Simulation summary

Calculations on FNa3Te (Pm-3m, #221) with LDA yield a calculated smallest direct gap of 2.590 eV.
With HSE06, we obtain for sodium cadmium indium sulfide (NaCd2InS4) (I-42m, #121) a calculated smallest direct gap of 2.549 eV.
With GW (G₀W₀@HSE06), we obtain for Cs2HgSe2 (C2/m) a calculated smallest direct gap of 3.594 eV. Experimentally, Cs2HgSe2 (Pbam) has an optical gap of 3.0 eV (at an unstated temperature, by diffuse reflectance, on a powder).
With r²SCAN, we obtain for Cd4Hg2SeTe5 (Cm) (at 2 GPa) a calculated smallest direct gap of 0.547 eV.